DFT results

compound	symmetry	system	functional	remark	magnetic moment [Bohr magnetons per atom]	measured
Fe₃Ni₃Ga₂	Fmmm, no. 69	-	r²SCAN	-	1.2	-
Mn₂RhIn	F-43m, no. 216	at the lattice parameters of Mn₂CoIn	PBEsol	-	1.7	-
La₆MnZnN₂	I4/mmm, no. 139	+2.4% biaxial (110) strain at constant perpendicular cell length	HSE06	-	0.2	-
VSi₂I₆	C2/m, no. 12	-	LDA	-	0.3	-
Co₃Ni	Pm-3m, no. 221	at 3 gigapascals	LDA	-	1.3	-
HfNbMn₂	P4/mmm, no. 123	-	r2SCAN+SOC	-	0.1	-
DyFe2O6	P-31m	-	PBEsol	-	0.0	-
PrNiSi	P4/nmm	-	PBEsol+SOC	-	0.8	-
NiCrF₆	R-3, no. 148	-	MGGAC	-	0.0	-
MoF₃	R-3c, no. 167	-	mBEEF	not the ground state	0.8	-
Ru₃Cu₂Ag	P3m1, no. 156	-	LDA+SOC	-	0.0	-
Cu₂NiO₂	P-3m1, no. 164	-	r²SCAN	-	0.3	-
Fe₂RuAl₃	P4/mmm, no. 123	-	MGGAC	-	0.6	-
KSmSe₂	R-3m, no. 166	at 1.5 gigapascals	SCAN+rVV10	-	1.2	-
Fr₂CuCl₅	P4/mmm, no. 123	-	v2-sregTM	-	0.1	-
Ge2MnTe4	C2/m	-	PBEsol	-	0.5	-
Hf₂V₂CN₃	Pmm2, no. 25	-	r²SCAN	-	0.4	-
Heusler Co₂FeSi	-	-	HSE06	-	1.5	saturation moment per atom 1.5 μB (Heusler L2_1, low temperature magnetometry)
MnHfN2	P3m1	on the lattice of ZnHfN2	LDA+SOC	-	0.9	-
Zr3V3SiAs2	P-62m	on the lattice of Zr3Ti3SiAs2	PBEsol+SOC	-	0.4	-
ScMnRh2	P4/mmm	-	PBEsol	-	1.1	-
Co₂PtNi	I4/mmm, no. 139	-3% biaxial (100) strain at constant perpendicular cell length	LDA (VWN)	-	1.1	-
Ni₂Al	Fd-3m, no. 227	at the lattice parameters of Ni₂In	TPSS	-	0.0	-
ZrCoNiSi₂	I-4m2, no. 119	under uniaxial strain of +1% in the [001] direction	HSE06	-	0.3	-
isoferroplatinum (FePt₃)	-	+0.8% biaxial strain parallel to (001)	r2SCAN+rVV10	not the ground state	1.2	unstrained Fe0.25Pt0.75 (alloy, Fm-3m): saturation moment per atom 0.94 μB (4.2 K, magnetization)
Ag2MnZrSe4	Fmm2	-	r²SCAN	-	0.0	-
MnNi₇	Fm-3m, no. 225	-2.25% biaxial strain parallel to (001)	PBEsol	-	0.9	-
Mg₂NiO₃	P-3m1, no. 164	-	BEEF-vdW	-	0.3	-
K₂FeGeTe₄	I-42m, no. 121	under uniaxial strain of -0.5% in the [001] direction	WC	-	0.5	-
TmBi₂O₄Br	P4/mmm, no. 123	-	HSE06	-	0.2	-
Fr2Mn2BrCl5	Amm2	+2.4% uniaxial strain along [100]	r2SCAN+rVV10	not the ground state	1.0	-
CoNi₂Cu	P4/mmm, no. 123	at the lattice parameters of CoPt₂Cu	WC	-	0.8	-